Simulation summary

Task: estimate the GGA-PBEsol result for In8TeSeS2 (space group Cm).
Answer: volume 25.7 Å³ per atom

Q: What does r2SCAN+SOC give for Y5ScAsS5 (space group P1)?
A: The volume is 21.2 Å³ per atom.

Q: What does r²SCAN give for AgNi4Sn (space group F-43m)?
A: The volume is 13.1 Å³ per atom.

Q: What does HSE06 give for Ag4 S3 Se1 Te4 Y4 (space group Pm, monoclinic)?
A: The volume is 26.1 Å³ per atom.

Task: estimate the r2SCAN0 result for Cd1 Li2 Si1 Te4 (space group I-42m, tetragonal).
Answer: volume 30.2 Å³ per atom

As measured, ZrV2 (Fd-3m) has a volume of 17.23 Å³/atom (diffraction).
Q: What does r2SCAN+D3(BJ)+SOC give for hexagonal Laves phase ZrV2?
A: The volume is 16.1 Å³ per atom.

Task: estimate the r²SCAN result for Bi2 S1 Se2 (space group Pnma, orthorhombic).
Answer: volume 28.0 Å³ per atom

Task: estimate the r²SCAN result for Au8 Cu1 (space group I4/mmm, tetragonal).
Answer: volume 16.9 Å³ per atom

Task: estimate the EAM (force field) result for Ag1 Fe2 Pd6 (space group C2/m, monoclinic).
Answer: volume 14.3 Å³ per atom

Q: What does GGA-PBEsol give for Ir3 Mn1 Nb2 (space group P2/m, monoclinic) (remark: doubtful: it relaxed to a cell whose proportions differ from the given one's by over 8%)?
A: The volume is 14.5 Å³ per atom.

Task: estimate the SevenNet-l3i5 (machine-learned potential) result for Ag1 B2 Cu1 F10 (space group P4, tetragonal).
Answer: volume 12.6 Å³ per atom

Q: What does r²SCAN give for LuY2FeCo8 (space group R3m)?
A: The volume is 14.6 Å³ per atom.